Crystal; Symmetry; Case; observed; Functional; Remark; Result
MoRu; P-6m2, #187; -3.6% (0001) biaxial strain; -; MACE-MPA-0 (machine-learned potential); -; mean atomic volume 14.3 Å³ per atom
CdZnGa4O8; F-43m, #216; -2.4% (110) biaxial strain; -; DFT (PBEsol); -; "calculated density 6.481 g/cm³; mean nearest-neighbour distance 1.977 Å; shortest Ga–X distance (X in the first shell) 1.959 Å; maximum distance from Ga to its first-shell neighbors 2.036 Å; out-of-plane strain ε_⊥ for the (110) orientation 2.311 %"
KNaHI; P4mm, #99; -; -; revPBE; -; calculated minimum vertical band gap 3.808 eV
La2PtVO6; P4/mmm, #123; -; -; DFT (PBEsol); -; "electronic density of states near the Fermi level (within about 0.2 eV) 0.473 states/eV per atom; spin polarization near E_F 72.12 %"
SrCaTi2O6; P4/mmm, #123; -; -; DFT (PBEsol); -; "elastic stiffness c33 358.1 GPa; elastic stiffness c44 102.6 GPa; ν (Hill average) 0.250; v_L (polycrystal) 8.581 km s⁻¹; polycrystalline shear wave velocity 4.952 km s⁻¹; Debye temperature derived from elastic moduli 724.0 K"
TiPtNi2Si4; Pm, #6; -0.75% uniaxial deformation along [001]; -; DFT (PBEsol); -; mean atomic volume 13.4 Å³ per atom
Ag3SnP7; P21/m, #11; +3% (001) biaxial strain; -; DFT (PBEsol); -; "hole effective mass (harmonic mean over directions) 0.762 m₀; ΔE vs. the undeformed cell 16.69 meV per atom; mean in-plane stress σ_∥ (positive = tensile) 4.358 GPa"
GeSb2S2Te2; Imm2, #44; -; -; DFT (PBE); -; "length of lattice vector a 5.675 Å; cell length b 5.948 Å; unit-cell parameter c 13.08 Å; calculated density 4.780 g/cm³; mean nearest-neighbour distance 2.631 Å"
WSi; P-6m2, #187; -; -; PET-OMat-S (machine-learned potential); -; "Hill-averaged shear modulus G_H 77.37 GPa; polycrystalline Young's modulus (Hill) 207.2 GPa; elastic stiffness c11 246.7 GPa; elastic stiffness c12 169.3 GPa; elastic stiffness c13 201.6 GPa; elastic stiffness c33 351.5 GPa"
Ga4PAs3; Pm, #6; pressure: 2 GPa; Ga4PAs3 (alloy, F-43m): band gap 1.72 eV (film, photoluminescence); HSE06@PBE; -; calculated minimum vertical band gap 1.587 eV
CoRuAl2; P4/mmm, #123; +3% [001] uniaxial strain, lateral dimensions fixed; -; DFT (PBEsol); -; frequency of the lowest Γ-point optical mode (negative values denote imaginary frequencies) 172.3 cm-1
CuBiSeCl2; Cmcm; +0.8% biaxial strain in the (001) plane; unstrained CuBiSeCl2 (Pnma): band gap 1.33 eV (powder, 300 K, diffuse reflectance); PBEsol+D3(BJ); -; calculated E_gap 0.50 eV
cadmium monosulfide; R3m, #160; -; CdS (P63mc): formation enthalpy -34.6 kcal/mol (291 K); DFT (PBEsol); -; ΔH_f -0.62 eV atom⁻¹
TaWCN; P3m1, #156; -; -; PET-OMat-S (machine-learned potential); -; elastic stiffness c44 203.0 GPa
MgS; Fm-3m; on the lattice of MgSe; -; DFT (PBE); -; electron band mass 0.34 m₀
HfZr5N6; Cm, #8; -2.4% (001) biaxial strain; -; DFT (PBEsol); -; mean atomic volume 11.4 Å³ per atom
K2ZrMoSe6; P4/mmm, #123; pressure: 6 GPa; -; DFT (PBE); -; "length of lattice vector a 5.029 Å; unit-cell parameter c 9.996 Å; calculated density 4.856 g/cm³; mean nearest-neighbour distance 2.687 Å; mean first-shell distance at the Se site 2.496 Å"
Hf2ZrNiSi4; Pm, #6; +1% uniaxial deformation along [010]; -; MACE-MPA-0 (machine-learned potential); -; mean atomic volume 16.2 Å³ per atom
LT-TiPtGe; -; -; -; DFT (PBE); -; mean atomic volume 17.9 Å³ per atom
As2TaOsO8; I-4, #82; using the Sb2TaOsO8 cell parameters; -; DFT (PBE); -; "electronic density of states near the Fermi level (within about 0.4 eV) 0.249 states/eV per atom; spin polarization near E_F -16.37 %; largest atomic spin magnetic moment 0.511 Bohr magnetons"
FeB3N4; P-6m2, #187; -; -; PBE+D3(BJ); -; electronic density of states near the Fermi level (within about 0.2 eV) 0.176 states/eV per atom
WPO5; Pnma, #62; +1% (001) biaxial strain; unstrained WPO5 (Pna21): volume 13.67 Å³/atom (diffraction); DFT (PBEsol); -; mean atomic volume 14.3 Å³ per atom
FePtNi; Imm2; -; -; DFT (PBEsol); -; mean atomic volume 12.4 Å³ per atom
Ge3Si3N8; Imm2, #44; +0.75% (100) biaxial strain; -; DFT (PBE); -; electron band mass 0.38 m₀
HfTi2MoN4; P3m1, #156; -; -; DFT (PBEsol); -; ΔH_f -1.47 eV atom⁻¹
lanthanum copper oxyselenide; P4/nmm, #129; -; -; DFT (PBEsol); -; electron band mass 0.55 m₀
YAlSc8Ga2N12; C2/m, #12; -; -; r2SCAN meta-GGA; -; "calculated density 4.870 g/cm³; mean nearest-neighbour distance 2.180 Å; length of lattice vector a 8.901 Å; cell length b 8.900 Å; unit-cell parameter c 7.097 Å; conventional unit cell angle β 108.3 deg"
La2MoN2O2; P-6m2, #187; pressure: 2.5 GPa; -; PBE+U; -; magnetic moment per atom 0.15 μ_B/atom
tetrairon mononitride; Pm-3m, #221; +0.5% uniaxial deformation along [001]; unstrained Fe4N (Pm-3m): saturation moment per atom 1.77 μB; DFT (PBE); -; magnetic moment per atom 2.04 μ_B/atom
LiPO2; P3m1; -; -; DFT-LDA; -; hole effective mass (harmonic mean over directions) 0.491 m₀
CaZnO2; R-3m, #166; -; -; LAK; -; mean atomic volume 12.0 Å³ per atom
TaCoAl; Cmmm, #65; pressure: 3 GPa; -; EAM (force field); doubtful: it relaxed to a cell whose proportions differ from the given one's by over 8%; mean atomic volume 14.5 Å³ per atom